Calculated properties

At the PBEsol level, trigonal Ca2MgIn3 in #156 shows a formation energy of -0.41 eV per atom.
According to r²SCAN, hexagonal Ba2PtZnP2 in #187 has a formation energy of -1.03 eV per atom.
At the r²SCAN level, cubic HfRhPdGa in #216 shows a formation energy of -0.81 eV per atom.
According to r2SCAN+rVV10, tetragonal MgZrNi2Bi2 in #122 has a formation energy of -0.42 eV per atom.
According to r2SCAN+U, tetragonal La2CoGaO6 in #83 has a formation energy of -2.78 eV per atom.
According to r²SCAN, rhombohedral tristrontium tungstate (Sr3WO6) in #148 has a formation energy of -2.97 eV per atom.
At the r²SCAN level, orthorhombic CdHSCl in #31 shows a formation energy of -0.80 eV per atom.
At the r²SCAN level, hexagonal ZrTi2O3 in #174 shows a formation energy of -2.80 eV per atom.
At the r2SCAN+rVV10 level, monoclinic Be(BF4)F in #5 shows a formation energy of -3.21 eV per atom.
At the r²SCAN level, KCa2YO4 in Fmm2 shows a formation energy of -2.97 eV per atom.
According to r²SCAN, cubic MoReO6 in #225 has a formation energy of -1.89 eV per atom.
According to r²SCAN, tetragonal Cs2BrClF2 in #123 has a formation energy of -2.00 eV per atom.
At the r2SCAN+rVV10 level, hexagonal potassium metal (K) in #194 shows a formation energy of 0.00 eV per atom.
According to r2SCAN+D4, triclinic Hg2NbOF5 in #1 has a formation energy of -2.47 eV per atom.
At the optB86b-vdW level, hexagonal ordered TaTe0.5Se0.5 in #187 shows a formation energy of -0.03 eV per atom.
At the r²SCAN level, tetragonal CaGaN in #129 shows a formation energy of -0.86 eV per atom.
At the r2SCAN+rVV10 level, tetragonal AcAsTe3S in #129 shows a formation energy of -0.98 eV per atom.
According to PBEsol, trigonal Hf2NCl2 in #164 has a formation energy of -1.73 eV per atom.
At the r2SCAN+rVV10 level, KCuTe2 in P4/mbm shows a formation energy of -0.51 eV per atom.
According to r²SCAN, trigonal ThBeAlSi2 in #156 has a formation energy of -0.27 eV per atom.
In the lab, LiClO4 (Pnma) shows a formation enthalpy of -380 kJ/mol (at 298 K, by solution calorimetry). At the r²SCAN level, orthorhombic lithium perchlorate (LiClO4) in #33 shows a formation energy of -0.65 eV per atom.
At the r²SCAN level, rhombohedral Tl6UO12 in #148 shows a formation energy of -1.29 eV per atom.
At the r2SCAN+rVV10 level, trigonal K2Ga2Sb2O7 in #164 shows a formation energy of -1.88 eV per atom.
In the lab, BaCN2 (phase not stated) shows a formation enthalpy of -63.6 kcal/mol (298 K). According to PBEsol, hexagonal barium cyanamide (BaCN2) in #194 has a formation energy of -0.79 eV per atom.
According to PBEsol, cubic Ca3InN in #221 has a formation energy of -0.71 eV per atom.
At the r2SCAN+D4 level, monoclinic yttrium oxyhydroxide (YO(OH)) in #11 shows a formation energy of -2.91 eV per atom.
At the r²SCAN level, orthorhombic Rb3ScOF4 in #71 shows a formation energy of -3.25 eV per atom.
At the PBEsol level, tetragonal Pd2PtH2 in #119 shows a formation energy of -0.06 eV per atom.
According to PBEsol, cubic Y3Al in #221 has a formation energy of -0.21 eV per atom.
At the r²SCAN level, ZrTa2NbB4 in Pmm2 shows a formation energy of -0.83 eV per atom.
According to r2SCAN+rVV10, cubic Sc2ReIn in #225 has a formation energy of -0.27 eV per atom.
At the r2SCAN+rVV10 level, orthorhombic BaPdAs2 in #63 shows a formation energy of -0.94 eV per atom.